Q: What does PET-MAD-S 1.6 (machine-learned potential) give for SrPbBaBN3 (I4/mmm)?
A: The volume is 18.7 Å³ per atom.

Task: estimate the r²SCAN result for Cu6Li2Te8TiZr (F-43m).
Answer: volume 25.7 Å³ per atom

Q: What does PET-OMat-S (machine-learned potential) give for GaIn2Sb3 (C2/m) (remark: doubtful)?
A: The volume is 27.3 Å³ per atom.

Task: estimate the EAM (force field) result for Pd2Ni3 (Pm).
Answer: volume 12.7 Å³ per atom

Task: estimate the r²SCAN result for AuMg3Pd (Cmcm).
Answer: volume 17.4 Å³ per atom

Task: estimate the HSE result for As2CdGeRb (P-1).
Answer: volume 28.6 Å³ per atom
In experiments on it, the volume is 27.30 Å³/atom (173 K, diffraction).

Q: What does MACE-MPA-0 (machine-learned potential) give for CuMg4Ni (P4/mcc)?
A: The volume is 17.8 Å³ per atom.

Q: What does GGA-PBEsol give for CaHgSn (P63mc)?
A: The volume is 25.5 Å³ per atom.

Task: estimate the LDA result for Cl6KLiPd (P312).
Answer: volume 24.0 Å³ per atom

Q: What does r²SCAN give for CsF4InK2 (Cm)?
A: The volume is 22.8 Å³ per atom.

Task: estimate the r²SCAN result for ZrFeSb (P63mc).
Answer: volume 18.8 Å³ per atom

Task: estimate the GGA-PBEsol result for yttrium tantalate (YTaO4) (I41md).
Answer: volume 13.1 Å³ per atom
Experimentally, YTaO4 (P2/c) has a volume of 12.22 Å³/atom (diffraction).

Q: What does HSE give for Zr2Au2In (P42/mnm)?
A: The volume is 20.2 Å³ per atom.

Task: estimate the r²SCAN result for AlP3Si (Pnma).
Answer: volume 17.8 Å³ per atom
As measured, it has a volume of 17.61 Å³/atom (diffraction).

Task: estimate the EAM (force field) result for Au3Pt (I4/mmm).
Answer: volume 17.2 Å³ per atom

Q: What does PET-OMAD-S (machine-learned potential) give for CuFe2S3 (Pnma)?
A: The volume is 14.6 Å³ per atom.